## MgCoSb in F-43m, cubic
HISS results
V/N: 17.5 Å3/atom

## TiPtPd2 in P4/mmm, tetragonal
DFT-LDA results
V/N: 14.2 Å3/atom

## Co3Ge2 in R-3m, rhombohedral
MACE-MPA-0 (machine-learned potential) results
V/N: 13.0 Å3/atom

## Rb5AuI4 in I4/mmm, tetragonal
PET-MAD-S 1.6+D3(BJ) (machine-learned potential) results
V/N: 47.4 Å3/atom

## Sc2InSb in R-3m, rhombohedral
OFR2 results
V/N: 25.0 Å3/atom

## B4N2PAs in P3m1, trigonal
PET-OMat-S (machine-learned potential) results
V/N: 9.3 Å3/atom

## NaKSeS in P3m1, trigonal
HSE06 hybrid DFT results
V/N: 29.3 Å3/atom

## Ba2N2Cl in C2/c, monoclinic
DFT (PBEsol) results
V/N: 22.6 Å3/atom

## TaRh in P4/mmm, tetragonal
HSE06 hybrid DFT results
V/N: 15.5 Å3/atom

## Be2Au in Fd-3m, cubic
DFT-LDA results
V/N: 10.5 Å3/atom

## Fr2NbOF5 in I4mm, tetragonal, under uniaxial strain of -3% in the [100] direction
DFT (PBEsol) results
V/N: 22.4 Å3/atom

## NaCdAs in F-43m, cubic
SOGGA results
V/N: 22.8 Å3/atom
expt.: NaCdAs (Pnma): volume = 22.71 Å³/atom (diffraction)

## Sr3PdAs4 in Immm, +2.4% biaxial strain in the (001) plane
r2SCAN meta-GGA results
V/N: 28.1 Å3/atom

## CaLiAs in I4/mmm, tetragonal
optB86b-vdW results
V/N: 21.6 Å3/atom

## Ta2VCN2 in Ama2, orthorhombic
HISS+SOC results
V/N: 10.7 Å3/atom

## Hf2GaC in R3m, rhombohedral
PET-OMAD-S (machine-learned potential) results
V/N: 16.0 Å3/atom

## Zr3AgZn2 in P4/mmm, tetragonal
DFT (PBEsol) results
V/N: 18.3 Å3/atom

## SrAgSn in Imm2, orthorhombic
DFT (PBEsol) results
V/N: 26.1 Å3/atom

## Cu2Ag in P4/nmm, tetragonal
r2SCAN meta-GGA results
V/N: 14.0 Å3/atom

## MgCdSSe in P3m1, trigonal, (0001)-plane biaxial strain: +2%
PET-MAD-S 1.6+D3(BJ) (machine-learned potential) results
V/N: 25.9 Å3/atom

## wurtzite CdO in P63mc, hexagonal
DFT (PBEsol) results
V/N: 16.1 Å3/atom
expt.: CdO (Fm-3m): volume = 12.95 Å³/atom (diffraction)

## Ni2CuGa in I-4m2, tetragonal
DFT (PBEsol) results
V/N: 11.3 Å3/atom

## Nb3Au2 in I4/mmm, -1.2% biaxial strain in the (001) plane
HSE06 hybrid DFT results
V/N: 17.3 Å3/atom
expt.: unstrained Nb3Au2 (I4/mmm): volume = 17.34 Å³/atom (diffraction)

## K2NiF4-type Ba2ZrO4
HSE06 hybrid DFT results
V/N: 16.8 Å3/atom
expt.: volume = 17.16 Å³/atom (diffraction)

## Zr6N in P-31m, trigonal
r2SCAN meta-GGA results
V/N: 20.7 Å3/atom

## ZnCdPb2P3As in P1, triclinic
r2SCAN meta-GGA results
V/N: 26.1 Å3/atom

## V2NAs in P63/mmc, hexagonal
TPSS results
V/N: 11.7 Å3/atom

## BaSr2S3 in P-3m1
DFT (PBEsol) results
V/N: 28.3 Å3/atom

## GeSi3 in R3m, rhombohedral, (0001)-plane biaxial strain: -1.6%
DFT (PBEsol) results
V/N: 20.1 Å3/atom

## Rb2NaAlF6 in P-3m1, trigonal
mBEEF results
V/N: 17.3 Å3/atom

## HfSnPtSe5S in P1
r2SCAN+rVV10 results
V/N: 24.7 Å3/atom

## Al2SbAs in P4/mmm
HSE03 results
V/N: 20.9 Å3/atom